With MACE-MPA-0 (machine-learned potential), we obtain for a sheet of TiSnS4 (remark: without LO-TO splitting) a highest optical phonon frequency at Γ of 299 cm⁻¹.

When GaAs (P63mc) is measured, the highest zone-centre phonon is 267 cm⁻¹ (nanostructure, Raman scattering at room temperature). With DFT (r2SCAN), we obtain for 2H-gallium arsenide (uniaxial strain ε = -0.75% along [11-20]) (remark: without LO-TO splitting) a highest optical phonon frequency at Γ of 273 cm⁻¹.

Calculations on LiAgB2Si2 (P-3m1) with PET-OMat-S (machine-learned potential) (remark: without LO-TO splitting) yield a highest optical phonon frequency at Γ of 775 cm⁻¹.

Calculations on indium monotelluride (P-6m2, hexagonal) (biaxial ε_∥ = -0.75%, (0001) plane) with PET-OMat-S+D3(BJ) (machine-learned potential) (remark: without LO-TO splitting) yield a highest optical phonon frequency at Γ of 203 cm⁻¹.

With EAM (force field), we obtain for Ag2CuAl (P4/mmm, tetragonal) (8 GPa) (remark: without LO-TO splitting) a highest optical phonon frequency at Γ of 301 cm⁻¹.

Calculations on platinum monogermanide (F-43m, cubic) with DFT (r2SCAN) (remark: without LO-TO splitting) yield a highest optical phonon frequency at Γ of 232 cm⁻¹.

Experiment gives NbC (Fm-3m) at ambient pressure a zone-centre TO phonon of 17 THz (zone-centre optical mode, TO and LO not distinguished). With CHGNet 0.3.0 (machine-learned potential), we obtain for rocksalt niobium carbide (1.5 GPa) (remark: without LO-TO splitting) a highest optical phonon frequency at Γ of 130 cm⁻¹.

With PET-OMAD-S (machine-learned potential), we obtain for TiNbAl4 (Amm2, orthorhombic) (remark: without LO-TO splitting) a highest optical phonon frequency at Γ of 346 cm⁻¹.

Calculations on LiMgH2 (P4/mmm, tetragonal) (at the lattice parameters of LiZnH2) with DFT (PBEsol) (remark: without LO-TO splitting) yield a highest optical phonon frequency at Γ of 1814 cm⁻¹.

With DFT (PBE), we obtain for Ni4AuCuSn2 (R-3m, rhombohedral) (remark: without LO-TO splitting) a highest optical phonon frequency at Γ of 208 cm⁻¹.

With MACE-MPA-0 (machine-learned potential), we obtain for YScTa2O8 (I-4) (remark: without LO-TO splitting) a highest optical phonon frequency at Γ of 781 cm⁻¹.

With rigid-ion Morse (force field), we obtain for Mg4ZnO5 (I4/mmm, tetragonal) (remark: without LO-TO splitting) a highest optical phonon frequency at Γ of 683 cm⁻¹.

Calculations on LaBi2O4Cl (P4/mmm, tetragonal) (sheared by +2.25% between the [110] and [001] axes) with DFT (PBEsol) (remark: without LO-TO splitting) yield a highest optical phonon frequency at Γ of 506 cm⁻¹.

With DFT (PBEsol), we obtain for PtNiSi2 (Pmc21, orthorhombic) (15 GPa) (remark: without LO-TO splitting) a highest optical phonon frequency at Γ of 446 cm⁻¹.

Calculations on Sn3C2Ge (I-4m2, tetragonal) with PET-OMAD-S (machine-learned potential) (remark: without LO-TO splitting) yield a highest optical phonon frequency at Γ of 546 cm⁻¹.

Calculations on a sheet of CaH2O2 (-1.5% biaxial strain in its plane) with DFT (PBEsol) (remark: without LO-TO splitting) yield a highest optical phonon frequency at Γ of 3792 cm⁻¹.

Calculations on Ge3CO8 (Cmmm) with SevenNet-l3i5 (machine-learned potential) (remark: doubtful: it relaxed to a cell whose proportions differ from the given one's by over 8%; without LO-TO splitting) yield a highest optical phonon frequency at Γ of 848 cm⁻¹.

In the lab, unstrained InP (zinc blende, F-43m) shows a highest zone-centre phonon of 305 cm⁻¹ (single crystal, 300 K, Raman scattering). Calculations on indium phosphide (sheared by +1.2% between the [110] and [001] axes) with PET-OMAD-S (machine-learned potential) (remark: without LO-TO splitting) yield a highest optical phonon frequency at Γ of 296 cm⁻¹.

In experiments on InNbO4 (P2/c), the highest zone-centre phonon is 817 cm⁻¹ (powder, Raman spectroscopy). With DFT (PBEsol), we obtain for indium niobate (Cmmm, orthorhombic) (remark: without LO-TO splitting) a highest optical phonon frequency at Γ of 774 cm⁻¹.

With PET-OMat-S (machine-learned potential), we obtain for NiPt3Al6 (P3m1, trigonal) (remark: without LO-TO splitting) a highest optical phonon frequency at Γ of 378 cm⁻¹.

Calculations on Sn3Zn2O5 (R-3m, rhombohedral) with MACE-MPA-0 (machine-learned potential) (remark: without LO-TO splitting) yield a highest optical phonon frequency at Γ of 410 cm⁻¹.

Calculations on CdHgSTe (R3m) with DFT (PBE) (remark: without LO-TO splitting) yield a highest optical phonon frequency at Γ of 239 cm⁻¹.

Calculations on AlTaO4 (C2/m) with DFT (PBEsol) (remark: without LO-TO splitting) yield a highest optical phonon frequency at Γ of 943 cm⁻¹.

Calculations on FeCoPt2 (I-4m2, tetragonal) with MACE-MPA-0 (machine-learned potential) (remark: without LO-TO splitting) yield a highest optical phonon frequency at Γ of 181 cm⁻¹.